SrFeCO2 in #123 by vdW-DF-C09 => average volume per atom 11.5 Å^3/atom
Ni3In2PBr in #160, (0001) plane strained biaxially by -1% by DFT-PBEsol => average volume per atom 16.1 Å^3/atom
WGeSi in #107 by PET-OMAD-S (machine-learned potential) => average volume per atom 14.1 Å^3/atom
Ti2NbW3Al10 in #99, (110) plane strained biaxially by -1.5% by DFT (LDA) => average volume per atom 14.6 Å^3/atom
Sn4TaGe3 in #156 by SevenNet-l3i5 (machine-learned potential) => average volume per atom 29.6 Å^3/atom
lithium niobate-type ZnGeO3, (10-10) plane strained biaxially by +1% by PET-OMat-S+D3(BJ) (machine-learned potential) => average volume per atom 9.9 Å^3/atom
CuAu-ordered Ga0.5Al0.5As in #115 by MACE-MPA-0 (machine-learned potential) => average volume per atom 23.6 Å^3/atom
TaNbO5 in #25 by SevenNet-0 (machine-learned potential) => average volume per atom 14.4 Å^3/atom
Sn3P4 in #176 by PET-MAD-S 1.6 (machine-learned potential) => average volume per atom 29.7 Å^3/atom
Ca3Cd3Sb4 in #111, under 6 GPa by CHGNet 0.3.0 (machine-learned potential) (remark: doubtful: it relaxed to a cell whose proportions differ from the given one's by over 8%) => average volume per atom 31.0 Å^3/atom
KNbO3 in #38, starting from the Amm2 structure by DFT-PBE => average volume per atom 13.4 Å^3/atom [observed: volume 12.94 Å³/atom (diffraction)]
TiZr2Al in #166, under uniaxial strain of -0.8% in the [11-20] direction by SevenNet-0 (machine-learned potential) => average volume per atom 20.1 Å^3/atom